Calculated properties

Compound; Space group; Case; Functional; Remark; Result; lab value
orthorhombic BrI; Cmcm, #63; -3% biaxial strain in the (001) plane; HSE06+D3; -; "lattice constant a 7.245 Å; lattice constant b 5.139 Å; lattice constant c 8.662 Å; density 4.260 g/cm³; mean distance to the nearest neighbour 2.713 Å; shortest distance from Br to its first shell of neighbours 2.713 Å"; unstrained BrI (Cmc21): density = 4.42 g/cm³ (298 K)
monoclinic Si2PN3; P2_1, #4; -; GW (G0W0@HSE06); -; "calculated smallest direct gap 3.760 eV; median energy of the optical transitions 7.943 eV"; -
orthorhombic CeCoAl4; Cmcm, #63; -; r²SCAN; doubtful: it includes the strain energy of another functional's geometry; formation energy -0.5 eV/atom; -
monoclinic Ni2AgS4; P2/m, #10; -0.8% biaxial strain in the (001) plane; r²SCAN; -; "longest distance from Ag to its first shell of neighbours 2.553 Å; strain normal to the (001) plane 0.958 %"; -
triclinic C2H5N11O2; P-1, #2; at 4.5 GPa; rVV10; -; volume 9 Å³/atom; C2H5N11O2 (P-1) at ambient pressure: volume = 10.44 Å³/atom (153 K, diffraction)
rhombohedral Hf2BiAs; R-3m, #166; -; AM05; -; volume 22 Å³/atom; -
tetragonal RbCl2; I4/mmm, #139; +1.5% biaxial strain in the (110) plane; HSE06; -; strain normal to the (110) plane -0.180 %; -
orthorhombic Ga5Al3Bi8; Amm2, #38; -; TPSS; -; density of states within about 0.4 eV of the Fermi level 0.086 states/eV per atom; -
alpha-silver antimony sulfide; C2/c, #15; -; PBEsol; -; volume 22 Å³/atom; volume = 23.17 Å³/atom (diffraction)
BaCaRuBO6; F-43m; -; MVS; not the ground state; net magnetic moment 0.3 μB/atom; -
trigonal Ta2Re7; P-3m1, #164; -; PBEsol; -; calculated band gap 0.0 eV; -
cubic CrIr2Sn; Fm-3m, #225; -; optB86b-vdW; -; net magnetic moment 1.0 μB/atom; -
trigonal PbCdSe2; P3m1, #156; at 8 GPa; GLLB-SC; -; calculated smallest direct gap 1.639 eV; -
BaCa3Pd6Cu2; R3m; -; HSE06; -; density of states within about 0.4 eV of the Fermi level 0.308 states/eV per atom; -
orthorhombic Sn3Si; Imm2, #44; -; r²SCAN; -; "lattice constant a 4.434 Å; lattice constant b 14.57 Å; lattice constant c 7.683 Å; density 5.141 g/cm³; mean distance to the nearest neighbour 2.632 Å; shortest distance from Sn to its first shell of neighbours 2.644 Å"; -
TaNb2Cr2N5; Imm2; at 15 GPa; r²SCAN; -; "longest distance from Cr to its first shell of neighbours 2.115 Å; change in volume -4.671 %"; -